[r²SCAN+U] cubic Ba₂CoTeO₆ (Fm-3m): largest atom-resolved magnetic moment = 2.63 Bohr magnetons, magnetization = 0.00 T, energy change from FM to the most stable non-FM ordering = -20 meV per magnetic atom
[r²SCAN+rVV10] tetragonal Mn₂ZnAs₂ (P-4m2): largest atom-resolved magnetic moment = 3.93 Bohr magnetons, magnetization = 0.00 T, energy change from FM to the most stable non-FM ordering = -423 meV per magnetic atom
[r²SCAN+U] Fe2O(PO4) (C2/c): largest atom-resolved magnetic moment = 3.93 Bohr magnetons, magnetization = 0.00 T, energy change from FM to the most stable non-FM ordering = -58 meV per magnetic atom; vs experimental value: Fe2O(PO4) (Pnma): ordered moment = 4.22 μB (for Fe, the larger of two iron sites, at 12.1 K)
[DFT-r2SCAN] tetragonal Ba₂Nb₂O₅ (P4/mmm): largest atom-resolved magnetic moment = 0.65 Bohr magnetons, magnetization = 0.00 T, Fermi-level spin polarization magnitude = 0.0 %, energy change from FM to the most stable non-FM ordering = -10.8 meV per magnetic atom
[r²SCAN+rVV10] KCuMnSe2 (I-4m2): largest atom-resolved magnetic moment = 4.06 Bohr magnetons, magnetization = 0.00 T, energy change from FM to the most stable non-FM ordering = -138 meV per magnetic atom
[DFT-r2SCAN] MoMnP (Pnma): largest atom-resolved magnetic moment = 2.31 Bohr magnetons, magnetization = 0.00 T, Fermi-level spin polarization magnitude = 0.0 %, energy change from FM to the most stable non-FM ordering = -78.1 meV per magnetic atom
[DFT-r2SCAN] monoclinic Li₂VO₃ (C2/m): largest atom-resolved magnetic moment = 0.75 Bohr magnetons, magnetization = 0.00 T, energy change from FM to the most stable non-FM ordering = -17 meV per magnetic atom
[DFT-r2SCAN] orthorhombic VNiB₃ (Cmcm) (remark: the magnetic order is undecided): largest atom-resolved magnetic moment = 0.17 Bohr magnetons, magnetization = 0.00 T, Fermi-level spin polarization magnitude = 0.0 %, energy change from FM to the most stable non-FM ordering = -1 meV per magnetic atom
[DFT-r2SCAN] tetragonal ScTaSn (I4/mmm) (remark: the magnetic order is undecided): largest atom-resolved magnetic moment = 0.09 Bohr magnetons, magnetization = 0.04 T, Fermi-level spin polarization magnitude = 10 %, energy change from FM to the most stable non-FM ordering = 1 meV per magnetic atom
[DFT-r2SCAN] CuPt3O4 (Pm-3n) (remark: the magnetic order is undecided): largest atom-resolved magnetic moment = 0.11 Bohr magnetons, magnetization = 0.02 T, Fermi-level spin polarization magnitude = 51 %, energy change from FM to the most stable non-FM ordering = 3 meV per magnetic atom
[rev-vdW-DF2] cubic AsBrCl₄ (F-43m) (remark: the magnetic order is undecided): largest atom-resolved magnetic moment = 0.57 Bohr magnetons, magnetization = 0.03 T, Fermi-level spin polarization magnitude = 84 %, energy change from FM to the most stable non-FM ordering = 4.5 meV per magnetic atom
[DFT-PBE] rhombohedral Ba₂Ir₂I (R-3m): largest atom-resolved magnetic moment = 0.18 Bohr magnetons, magnetization = 0.03 T, Fermi-level spin polarization magnitude = 1 %, energy change from FM to the most stable non-FM ordering = 0.0 meV per magnetic atom
[DFT-r2SCAN] tetragonal BaCo₂P₂ (I4/mmm) (remark: the magnetic order is undecided): largest atom-resolved magnetic moment = 0.55 Bohr magnetons, magnetization = 0.13 T, Fermi-level spin polarization magnitude = 41 %, energy change from FM to the most stable non-FM ordering = 0.0 meV per magnetic atom
[DFT-r2SCAN] cubic YbRu (Pm-3m): largest atom-resolved magnetic moment = 0.64 Bohr magnetons, magnetization = 0.00 T, Fermi-level spin polarization magnitude = 0.0 %, energy change from FM to the most stable non-FM ordering = -11 meV per magnetic atom
[r²SCAN+rVV10] K2MnSbCl (P4/nmm): largest atom-resolved magnetic moment = 4.22 Bohr magnetons, magnetization = 0.00 T, energy change from FM to the most stable non-FM ordering = -306 meV per magnetic atom
[DFT-r2SCAN] monoclinic RaBaH₃ (P2₁/m): largest atom-resolved magnetic moment = 0.05 Bohr magnetons, magnetization = 0.09 T, Fermi-level spin polarization magnitude = 10 %, energy change from FM to the most stable non-FM ordering = 27.4 meV per magnetic atom